Experimentally, AgZr2 (I4/mmm) has a volume of 21.08 Å³/atom (diffraction). According to MACE-MPA-0 (machine-learned potential), AgZr₂ intermetallic [No. 227] has a mean atomic volume of 21.5 A^3/atom.